First-principles data

Task: estimate the HSE06 hybrid DFT result for TiNbTaN₃ in Cm.
Answer: density of states within about 0.2 eV of the Fermi energy 0.454 states/eV per atom

Q: What does DFT (PBEsol) give for GaGe₂Sb in I-42d?
A: The frequency of the lowest Γ-point optical mode (negative values denote imaginary frequencies) is 55.26 cm⁻¹, the isotropic average of the lattice thermal conductivity tensor at 300 K is 17.17 W/m·K, the in-plane (⊥ c) lattice thermal conductivity at 300 K is 17.26 W/m·K, the c-axis lattice thermal conductivity at 300 K is 16.98 W/m·K and the average lattice thermal conductivity of the isotopically pure crystal at 300 K is 17.73 W/m·K.

Q: What does r2SCAN meta-GGA give for MgCdZnTe₃ in P1 (remark: without LO-TO splitting)?
A: The top zone-centre optical mode is 258 cm⁻¹.

Q: What does DD-RSH-CAM give for CsLiCu₂Br₄ in I222 (ε_[100] = -1%, uniaxial) (remark: doubtful: the differences between the cells may be largely numerical noise or rounding)?
A: The calculated smallest direct gap is 6.507 eV.

Task: estimate the r2SCAN meta-GGA result for InGa2BSb3P in Cm (on the lattice of InGa2BAs3P).
Answer: mean nearest-neighbour (NN) spacing 2.241 angstrom and first-shell ⟨d⟩ at the Sb site 2.432 angstrom

Task: estimate the r2SCAN meta-GGA result for L12 FePd₃ in Pm-3m (+4.5% biaxial strain parallel to (110), zero out-of-plane strain) (remark: without LO-TO splitting).
Answer: top zone-centre optical mode 197 cm⁻¹

Task: estimate the HSE06 hybrid DFT result for Ga₂GeSe in I-42d.
Answer: mean atomic volume 24.0 Å^3/atom

Task: estimate the rVV10 result for NbOClBr2 in C2 (remark: without LO-TO splitting).
Answer: top zone-centre optical mode 593 cm⁻¹

Task: estimate the PBEsol+SOC result for Ca2PdInN in P4/mmm.
Answer: density of states within about 0.2 eV of the Fermi energy 0.678 states/eV per atom

Task: estimate the BEEF-vdW result for AlBN₂ in Pmn2₁.
Answer: mean atomic volume 8.2 Å^3/atom

Task: estimate the OFR2 result for SrAlF₆ in Fm-3m.
Answer: density of states within about 0.2 eV of the Fermi energy 1.639 states/eV per atom

Task: estimate the SOGGA result for In₂Te in R-3m.
Answer: density of states within about 0.2 eV of the Fermi energy 0.359 states/eV per atom

Q: What does HSE06 hybrid DFT give for ScInGa2N4 in C2/m?
A: The calculated VBM–CBM gap is 2.75 eV.

Task: estimate the PET-MAD-S 1.6+D3(BJ) (machine-learned potential) result for KCdSbI₅Br in P1.
Answer: shear modulus (VRH average) 5.20 GPa, Young's modulus E in the Hill approximation 13.70 GPa, Poisson's ratio (Hill) 0.317, longitudinal sound velocity vl (polycrystalline) 2.084 km s⁻¹, transverse sound velocity vt of the polycrystalline aggregate 1.079 km s⁻¹ and Debye temperature (elastic) 104.5 K

Q: What does r2SCAN meta-GGA give for Na₂InGaH₄ in Amm2 (ε_[001] = +0.8%, uniaxial)?
A: The d_max from Na to its first coordination shell is 2.607 angstrom and the average Poisson strain is -0.087 %.

Task: estimate the DFT (PBEsol) result for In₃Se₂S₂ in C2/m (under biaxial strain of -3% in the (001) plane) (remark: without LO-TO splitting).
Answer: top zone-centre optical mode 247 cm⁻¹

Q: What does r2SCAN+D3(BJ) give for HfSn₂Se₆ in R-3 (under uniaxial strain of +3.6% in the [11-20] direction, other dimensions fixed)?
A: The E_strained − E_unstrained is 10.24 meV/atom and the applied uniaxial stress (σ > 0 for tension) is 3.339 GPa.

Task: estimate the WC result for YCu₅ in F-43m.
Answer: calculated VBM–CBM gap 0.00 eV

Task: estimate the HSE06 hybrid DFT result for CsIF2 in P63/mmc (remark: doubtful: two programs disagree under PBEsol).
Answer: unit-cell parameter c 12.86 angstrom

Task: estimate the AM05 result for Ag2CdPbO4 in I-42m.
Answer: density of states within about 0.4 eV of the Fermi energy 0.453 states/eV per atom

Q: What does LDA (VWN) give for ZrNbZn6 in P4/mmm?
A: The density of states within about 0.2 eV of the Fermi energy is 0.528 states/eV per atom.

Task: estimate the MACE-MPA-0 (machine-learned potential) result for Hf₄GaSi in I422.
Answer: elastic modulus C44 90.30 GPa, Poisson's ratio (Hill) 0.277, longitudinal sound velocity vl (polycrystalline) 4.455 km s⁻¹, transverse sound velocity vt of the polycrystalline aggregate 2.475 km s⁻¹ and Debye temperature (elastic) 307.4 K

Q: What does HISS+SOC give for Sc₃Se₂S₂ in C2/m (under biaxial strain of +3% in the (001) plane)?
A: The calculated VBM–CBM gap is 0.00 eV.

Q: What does DFT (PBEsol) give for FeCo₄Pd in P3m1 (fixed FeCo₄Ni cell)?
A: The calculated VBM–CBM gap is 0.00 eV.

Task: estimate the DFT (PBEsol) result for NiAs-type BaO in P6₃/mmc (under biaxial strain of +2% in the (10-10) plane) (remark: without LO-TO splitting).
Answer: top zone-centre optical mode 416 cm⁻¹
In experiments on unstrained BaO (Fm-3m), the highest zone-centre phonon is 146 cm⁻¹ (infrared TO mode).

Q: What does r2SCAN meta-GGA give for Mg2CdZnTe4 in I-42m?
A: The mean atomic volume is 32.8 Å^3/atom.

Q: What does r2SCAN meta-GGA give for BaCaCdSe₃ in Cmcm (fixed BaCaCdS₃ cell) (remark: without LO-TO splitting)?
A: The top zone-centre optical mode is 252 cm⁻¹.

Task: estimate the DFT (PBEsol) result for Ca₂SnP₂ in Cmc2₁ (remark: doubtful).
Answer: mean clamped-ion dielectric constant 13.73 and zero-frequency electronic refractive index (directional average) 3.706

Task: estimate the PBEsol+SOC result for ZrCu₂Sn in Fm-3m (remark: without LO-TO splitting).
Answer: top zone-centre optical mode 176 cm⁻¹

Q: What does r2SCAN+D3(BJ) give for AgCu₂AsTe₄ in I-42m (under biaxial strain of -0.8% in the (001) plane)?
A: The density of states within about 0.2 eV of the Fermi energy is 0.197 states/eV per atom, the E_strained − E_unstrained is 0.684 meV/atom and the direction-averaged in-plane stress σip (positive for tension) is -0.461 GPa.

Task: estimate the PET-OMat-S (machine-learned potential) result for BaSrNb₂O₆ in Fm-3m (under 7.5 GPa).
Answer: frequency of the lowest Γ-point optical mode (negative values denote imaginary frequencies) 41.74 cm⁻¹

Task: estimate the PET-OMat-S (machine-learned potential) result for La₂AsN in P4/mmm.
Answer: formation energy per atom -1.10 eV atom⁻¹